{"formula": "α-N", "sg": "Pa-3, #205", "case": "at p = 0.5 GPa", "xc": "HSE06+D3", "remark": "doubtful: the pseudopotential, basis or grid may have caused an error", "calculated E_g (direct) [eV]": 9.472, "hole effective mass (harmonic mean over directions) [mₑ]": 8.204, "lab value": "N2 (Pa-3): optical gap = 8.5 eV (film, 6 K, VUV absorption)"}
{"formula": "orthorhombic CoGeRu3Si2Zr2", "sg": "Amm2, #38", "xc": "HSE06 hybrid DFT", "calculated band gap [eV]": 0.0}
{"formula": "cubic CoNi5O8", "sg": "F-43m, #216", "case": "ε_biax = +1% in the (111) plane", "xc": "DFT (PBEsol)", "remark": "doubtful", "density of states within about 0.4 eV of the Fermi energy [states/eV per atom]": 0.478, "spin polarization P close to the Fermi level [%]": -77.26, "highest spin moment of any atom [Bohr magnetons]": 2.252, "elastic strain energy [meV atom⁻¹]": 1.629, "mean in-plane stress σ_∥ (positive = tensile) [GPa]": 3.022}
{"formula": "rhombohedral FeO3Sc", "sg": "R-3c, #167", "xc": "MACE-MPA-0 (machine-learned potential)", "atomic volume [Å^3/atom]": 11}
{"formula": "rhombohedral O12OsSb6", "sg": "R-3, #148", "xc": "DFT-LDA", "remark": "doubtful: it includes the strain energy of another functional's geometry", "E_f [eV per atom]": -1.4}
{"formula": "MgAl2Nb6C3", "sg": "Cm", "case": "Cm order with 33% unlike pairs", "xc": "DFT (PBEsol)", "atomic volume [Å^3/atom]": 15}
{"formula": "hexagonal CuRbSe", "sg": "P6_3/mmc, #194", "xc": "HSE06 hybrid DFT", "calculated band gap [eV]": 1.4}
{"formula": "monoclinic CuGa2LaPt4", "sg": "C2/m, #12", "case": "ε_biax = +1.5% in the (001) plane", "xc": "BLYP", "density of states within about 0.2 eV of the Fermi energy [states/eV per atom]": 0.429}
{"formula": "A15 Nb3Sn", "sg": "Pm-3n, #223", "case": "ε_biax = -3% in the (110) plane", "xc": "PBEsol+DMFT", "largest lasting magnetic moment of any d shell in the paramagnetic regime [Bohr magnetons]": 0.169, "largest instantaneous d-electron local moment [Bohr magnetons]": 1.741, "quasiparticle mass enhancement": 1.119}
{"formula": "cubic HNSr2", "sg": "Fd-3m, #227", "xc": "r2SCAN meta-GGA", "E_f [eV per atom]": -0.8}
{"formula": "Au4TeSeS6", "sg": "P1", "xc": "HSE06 hybrid DFT", "calculated band gap [eV]": 1.7}
{"formula": "monoclinic Cd2HgS4Zn", "sg": "Pm, #6", "xc": "DFT-LDA", "electron band mass [mₑ]": 0.08}
{"formula": "CaMnAsH", "sg": "P4/nmm", "case": "at 15 GPa", "xc": "r2SCAN meta-GGA", "density of states within about 0.2 eV of the Fermi energy [states/eV per atom]": 0.317, "spin polarization P close to the Fermi level [%]": -12.66, "highest spin moment of any atom [Bohr magnetons]": 2.052}
{"formula": "rhombohedral ordered CdSe0.5Te0.5", "sg": "R3m, #160", "case": "lattice parameters set to Hg2SeTe values", "xc": "DFT (PBEsol)", "mean nearest-neighbour (NN) spacing [Å]": 2.712, "mean distance between the cadmium site and the 4 closest atoms [Å]": 2.745}
{"formula": "orthorhombic Ag2HfRb2Se4", "sg": "C222, #21", "xc": "DFT-LDA", "E_f [eV per atom]": -1.0}
{"formula": "tetragonal Fe3Ir", "sg": "P4/mmm, #123", "xc": "DFT (PBEsol)", "lattice parameter a [Å]": 4.123, "c-axis lattice parameter [Å]": 2.883, "density ρ [g/cm3]": 12.19, "mean nearest-neighbour (NN) spacing [Å]": 2.516, "minimum first-shell coordination distance d_min of Fe [Å]": 2.516, "maximum first-shell Fe–neighbour separation r_max [Å]": 2.516}